Calculated properties

Formula; Space group; System; Functional; Remark; Result; experiment
Ni3Sn-type LaAl3; P6_3/mmc, No. 194; -; PBEsol; -; volume 21.7 Å³/atom; -
In2AlN2Sb; Imm2, No. 44; -; PBEsol; -; E_form -0.06 eV/atom; -
Ti6FeTeS; P-6; -; r²SCAN; -; volume 15.8 Å³/atom; -
Nb4N5; I4/m, No. 87; -; PET-MAD-S 1.6 (machine-learned potential); -; volume 11.2 Å³/atom; volume = 11.28 Å³/atom (diffraction)
CuSiO3; Ibam, No. 72; -; PBE+D4+U; -; highest spin magnetic moment among all atomic sites 0.780 μ_B; -
Ti3VSi2Ge2; Pmmm, No. 47; -; PBE; -; E_form -0.40 eV/atom; -
ordered Sr2Mo0.5W0.5CrO6; I4/mmm, No. 139; -; LDA; not the ground state; volume 11.5 Å³/atom; -
GaAl3Sb4; Pmm2; -; SCAN; doubtful: it includes the strain energy of another functional's geometry; E_form 0.12 eV/atom; -
ordered GaTe0.5Se0.25S0.25; P3m1, No. 156; -; PBEsol+D3; -; computed Eg (direct) 0.455 eV; -
BN; -; sheet, +1.5% biaxial strain in its plane; HSE06@PBE; -; computed electronic band gap 5.68 eV; -
GeC; R3m, No. 160; -; r²SCAN; -; E_form 0.31 eV/atom; -
zincblende HgSe; F-43m, No. 216; -1.2% (111) biaxial strain; PBE; -; "energy relative to the unstrained structure 2.092 meV atom⁻¹; average of the two in-plane principal stresses (tension taken as positive) -0.921 GPa"; -
MnFeSb2O6; Cm, No. 8; -; PBE; -; E_form -1.27 eV/atom; -
SnPI; Cm, No. 8; -; r²SCAN; -; mh* (harmonic average over directions) 0.639 m₀; -
Ba3HfTi2O9; Cmm2, No. 35; -; PBE; -; mh* (harmonic average over directions) 1.195 m₀; -
SiSn; P-6m2; -; PET-OMAD-S (machine-learned potential); -; volume 26.8 Å³/atom; -
K2CrO4; Cmcm, No. 63; -; r²SCAN; -; frequency of the lowest Γ-point optical mode (negative values denote imaginary frequencies) -32.77 1/cm; -
ordered In0.4Ga0.6As; R3m, No. 160; -; r2SCAN0; -; computed electronic band gap 1.45 eV; In0.4Ga0.6As (alloy, F-43m): band gap = 0.9 eV (polycrystal, direct, n-type, extrapolated to 0 K, optical absorption)
Cs2Te; Fm-3m, No. 225; -; HSE06@PBE; -; computed electronic band gap 2.65 eV; Cs2Te (Pnma): band gap = 3.3 eV
CoCl2; P-3m1, No. 164; fixed CoBr2 cell; rev-vdW-DF2; -; "Hill shear modulus 5.62 GPa; polycrystalline Young's modulus (Hill) 13.21 GPa; single-crystal elastic constant C11 43.75 GPa; single-crystal elastic constant C12 16.80 GPa; single-crystal elastic constant C13 -2.18 GPa; single-crystal elastic constant C33 1.24 GPa"; -
CuGaSe2; P3m1, No. 156; -; PBE+U; -; volume 23.1 Å³/atom; CuGaSe2 (I-42d): volume = 21.76 Å³/atom (293 K, diffraction)
PtSi5C5Sn; P3m1, No. 156; -; r²SCAN; -; N(E) within ~0.4 eV of EF 0.106 states/eV per atom; -
HfZrO4; Pmmn; +0.8% biaxial strain in the (001) plane; HSE06@PBE; -; computed electronic band gap 6.09 eV; -
8H-ZnS; -; -; PBE+D3; -; mh* (harmonic average over directions) 0.405 m₀; ZnS (phase not stated): hole mass = 0.58 m_e (300 K, zincblende and wurtzite not distinguished)